Computed values

Calculations on a (110)-oriented CuMg2MnNi2 surface (No. 63) with r2SCAN yield a vacuum work function of 3.87 eV.
With r2SCAN, against HSE06's band edges, we obtain for a vanadium-on-beryllium substitution in BeCN2Si2 (No. 36) a donor depth below Ec of 0.99 eV, an acceptor energy level EA measured from the top of the valence band of 3.81 eV and a V defect level depth (deepest level) of 0.99 eV.
With r2SCAN, we obtain for AlCuPt4 (No. 12) a ρ of 16.77 g/cm^3, an energy relative to competing phases of 59 meV atom⁻¹, a cohesive energy per atom of 5.53 eV atom⁻¹ and a density of states at the Fermi level of 0.58 per eV per atom.
Calculations on CrB2 (Pmmn) with r2SCAN yield a volume per atom of 8.1 Å³/atom. Measurements on CrB2 (P6/mmm) find a volume of 7.82 Å³/atom (diffraction).